Calculated properties

formula & space group & case & expt. & method & result \\
\hline
NbN & I4$_1$md, #109 & - & NbN (hexagonal epsilon-NbN, P63/mmc): bulk modulus 360 GPa (powder, synchrotron XRD in diamond-anvil cell) & AM05 & bulk modulus 344 GPa \\
GdYPt$_2$Sb$_2$ & R3m, #160 & - & - & LAK & largest spin moment on one atom 6.770 μB \\
FeCoC$_2$O$_6$ & R-3, #148 & -2.4% biaxial strain in the (0001) plane, other dimensions held & - & PBE+U & density of states within about 0.2 eV of the Fermi level 0.382 states/eV per atom; spin polarisation near the Fermi level -100 %; largest spin moment on one atom 3.657 μB \\
Mn$_2$GaAl$_2$Si & P4mm, #99 & - & - & PET-OMat-S (machine-learned potential) & shear modulus (Hill average) 60.45 GPa; Young's modulus (Hill average) 155.5 GPa; elastic constant C11 183.2 GPa; elastic constant C12 106.7 GPa; elastic constant C13 63.32 GPa; elastic constant C33 260.0 GPa \\
W$_2$GeSi$_3$ & C2/m, #12 & +0.5% uniaxial strain along [100] & - & RPBE & density of states within about 0.4 eV of the Fermi level 0.162 states/eV per atom \\
Au$_4$Al$_5$In$_3$ & P-42m, #111 & - & - & PET-OMat-S (machine-learned potential) & energy of formation -0.34 eV per atom \\
Li2FeP2S6 & P312 & +0.5% biaxial strain in the (0001) plane & - & DFT (PBEsol) & theoretical band gap 0.00 eV \\
TaRu$_2$ & Fd-3m, #227 & - & - & DFT (PBE) & volume 15.5 Å³ per atom \\